Calculated properties

Crystal  Space group  System  Functional  Remark  Result  experiment
NbWS4  Cm  -  DFT-PBE  doubtful: it includes the strain energy of another functional's geometry  enthalpy of formation -0.95 eV atom⁻¹  -
fcc Ir  Fm-3m  (110) surface, 5.5 Å film  DFT (LDA)  -  N(E) within ~0.2 eV of EF 1.834 states/eV per atom  -
SrSO3  P21/m  -  DFT-PBE  -  highest phonon frequency at q = 0 for the cell used in the calculation 918.6 cm-1  -
HfZrC2  R-3m  neutral Zr-on-Hf antisite, under +1% of biaxial strain in the (0001) plane ({111} on the underlying cubic axes), 32-atom cell, from the pure elements  DFT-r2SCAN  -  ΔEf 0.13 eV  -
In5Sb4Bi(11-20) surface  R3m  9.3 Å thin film  DFT-PBEsol  -  surface energy σ 0.39 J/m^2  -
hexagonal close-packed rhodium(0001) surface  -  19.5 Å thin film  DFT-PBE  doubtful: it includes the strain energy of another functional's geometry  surface energy σ 1.97 J/m^2  -
Ga6P3Sb2As  P1  indium atom occupying a gallium lattice site (In_Ga) (site 1 of 3), 1/18 substitution  HSE06@PBE  -  calculated largest energy gap near the Fermi level 1.072 eV; calculated energy separation between the highest filled and lowest empty states 1.072 eV  -
ordered Mg0.5Cd0.5Ag  Fm-3m  neutral cadmium-on-magnesium antisite (Cd_Mg), 32-atom simulation cell, with respect to the elemental phases  DFT-PBEsol  -  ΔEf 0.47 eV  -
gamma''-iron mononitride  -  -  DFT-PBE  doubtful  a-axis length 4.250 angstrom; crystal density 6.044 g/cm³; nearest-neighbor distance averaged over all atoms 1.840 angstrom; smallest interatomic separation 1.840 angstrom  a = 4.307 Å (diffraction)
B2NP  P3m1  -  DFT-r2SCAN  -  calculated largest energy gap near the Fermi level 0.446 eV; calculated energy separation between the highest filled and lowest empty states 0.446 eV  -
ordered Sn0.1Si0.4Ge0.5  Cm  gallium atom occupying a silicon lattice site (Ga_Si) (site 4 of 4), 1/12 substitution  GFN1-xTB (tight binding)  -  calculated largest energy gap near the Fermi level 0.297 eV; calculated energy separation between the highest filled and lowest empty states 0.000 eV  -
SnGePCl  Pmn2_1  ultrathin sheet, thickness of 2 layers  rev-vdW-DF2  -  cleaving energy 0.28 J/m^2  -
PtSeTe  P3m1  bismuth atom occupying a tellurium lattice site (Bi_Te), 1/9 substitution  DFT-PBE  -  substitution energy 0.05 eV  -
lanthanum aluminate  Imma  zirconium atom occupying a lanthanum lattice site (Zr_La), 1/8 substitution  DFT-PBE  -  total magnetization of the cell 1 μB; max. atomic spin moment ms 0.617 μB  -
TaCoMo  P3m1  -  EAM (force field)  -  volume 15.2 Å^3/atom  -
ordered Cd0.5Hg0.5S0.5Se0.5  P3m1  -  DFT-HSE06  -  calculated largest energy gap near the Fermi level 0.866 eV; calculated energy separation between the highest filled and lowest empty states 0.866 eV  -